We ran DFT-r2SCAN on the titanium zinc carbide Ti3Zn3C (No. 227) and found that its volume is 13.6 Å^3/atom.

We ran DFT-r2SCAN on the cadmium aluminum oxide Cd2Al2O5 (No. 160) and found that its volume is 11.7 Å^3/atom.

We ran DFT-r2SCAN on potassium nitrite (No. 14) and found that its volume is 17.6 Å^3/atom. When KNO2 (Cm) is measured, the volume is 18.41 Å³/atom (diffraction).

When rhombohedral yttrium oxyfluoride (No. 166) is calculated with DFT-r2SCAN, the volume is 13.1 Å^3/atom. In experiments on it, the volume is 13.10 Å³/atom (diffraction).

When the zirconium titanium arsenide ZrTiAs (No. 62) is calculated with r2SCAN+rVV10, the volume is 17.6 Å^3/atom.

When Zn2As2O7 (C2/m) is calculated with DFT-r2SCAN, the volume is 11.9 Å^3/atom. As measured, Zn2As2O7 (C2/c) has a volume of 12.13 Å³/atom (240 K, diffraction).

We ran DFT-r2SCAN on Ba6ZrO8 (I4/mmm) and found that its volume is 19.6 Å^3/atom.

We ran r2SCAN+rVV10 on the mercury cadmium sulfide HgCd3S4 (No. 215) and found that its volume is 25.1 Å^3/atom.

When wurtzite indium antimonide (No. 186) is calculated with r2SCAN+rVV10, the volume is 34.7 Å^3/atom. Experiment gives InSb (F-43m) a volume of 33.98 Å³/atom (diffraction).

When the zirconium titanium vanadium oxide ZrTi7V16O32 (No. 121) is calculated with r2SCAN+U, the volume is 11.2 Å^3/atom.

When distrontium germanide (No. 225) (NM calculation) is calculated with B3LYP, the volume is 38.4 Å^3/atom. In experiments on Sr2Ge (Pnma), the volume is 33.67 Å³/atom (diffraction).

We ran DFT-r2SCAN on Ni2SiAs (No. 61) and found that its volume is 13.2 Å^3/atom.